Compound & Symmetry & measured & Theory & Remark & Cell volume per atom [Å³/atom] \\
\hline
HfS2 & Fd-3m & - & r2SCAN & doubtful & 23.0 \\
tetragonal Ra2ZrO4 & #139 & - & PET-MAD-S 1.6 (machine-learned potential) & - & 18.2 \\
tetragonal MnFeAl & #129 & - & PBEsol & - & 11.4 \\
hexagonal Zr3Ta3SiGe2 & #174 & - & r2SCAN+SOC & - & 18.3 \\
orthorhombic OsO2Br2 & #69 & - & rev-vdW-DF2 & doubtful: it relaxed to a cell whose proportions differ from the given one's by over 8% & 20.9 \\
pyrite PdSe2 & - & PdSe2 (Pbca): volume = 21.20 Å³/atom (diffraction) & r2SCAN & - & 20.2 \\
monoclinic Cs3RbCd2Pb2 & #6 & - & PET-OMat-S (machine-learned potential) & - & 49.2 \\
orthorhombic InGaS2Se & #36 & - & r2SCAN+D3(BJ)-ATM & - & 23.5 \\
orthorhombic Th2Al2C3 & #58 & - & PBEsol & - & 15.4 \\
monoclinic Hf3CoGa3 & #12 & - & PET-OMat-S (machine-learned potential) & - & 17.5 \\
Ti2PdSiGe & Pmc21 & - & PET-OMAD-S (machine-learned potential) & - & 15.0 \\
monoclinic IrRuPt8Ni2Si8 & #6 & - & PET-OMat-S (machine-learned potential) & - & 14.5 \\
A15 Ta3Pt & - & - & EAM (force field) & - & 18.1 \\
tetragonal MgSc3Ni2 & #123 & - & r2SCAN+rVV10 & - & 18.1 \\
Ra2Sn & Fm-3m & - & r2SCAN & - & 54.0 \\
trigonal ZrW2Te6 & #162 & - & LDA & - & 24.9 \\
monoclinic Pt2Se3Te & #12 & - & rVV10 & - & 22.9 \\
monoclinic SrAgSbSe3 & #11 & - & PBEsol & - & 25.6 \\
tetragonal Na2TlPS4 & #121 & - & r2SCAN+rVV10 & - & 24.3 \\
orthorhombic BaSr3Zr2S4Te4 & #38 & - & PBEsol & - & 29.1 \\
MgBeHg4S6 & Cm & - & r2SCAN & - & 23.0 \\
tetragonal V5W4 & #139 & - & PET-MAD-S 1.6 (machine-learned potential) & - & 14.6 \\
monoclinic CuBr2 & #12 & volume = 25.58 Å³/atom (293 K, diffraction) & LDA & doubtful: it relaxed to a cell whose proportions differ from the given one's by over 8% & 21.8 \\
trigonal CuAlTe2 & #156 & - & PBEsol+D3(BJ) & - & 26.1 \\
hexagonal SnAsSe3 & #186 & - & rev-vdW-DF2 & - & 24.7 \\
CaIrGaAl & C2/m & - & PET-OMAD-S (machine-learned potential) & - & 19.1 \\
hexagonal Nb4AlC2As & #187 & - & r2SCAN & - & 14.5 \\
tetragonal La9Ga4 & #87 & - & MACE-MPA-0 (machine-learned potential) & - & 30.2 \\
ThRh2B2C & I4/mmm & - & PBEsol & - & 12.5 \\
rhombohedral CoCuAl5 & #160 & - & MACE-MPA-0 (machine-learned potential) & - & 14.4 \\
monoclinic Ga8SeS7 & #8 & - & PET-MAD-S 1.6+D3(BJ) (machine-learned potential) & - & 21.7 \\
monoclinic Cs4AsP5 & #8 & - & PET-OMat-S (machine-learned potential) & - & 38.5 \\